Gd(IO3)3 (P21/c): calculated and measured properties

Volume: lab: 15.49 Å³/atom (diffraction) | calculated: DFT-PBEsol 14.45 Å³/atom; CHGNet 0.3.0 (machine-learned potential) 15.93 Å³/atom; DFT (r2SCAN) 15.34 Å³/atom; hybrid DFT (HSE06) 16 Å³/atom
Density: lab: 5.7 g/cm³ (single crystal) | calculated: DFT (r2SCAN) 5.56 g/cm³; DFT-PBEsol 6.029 g/cm³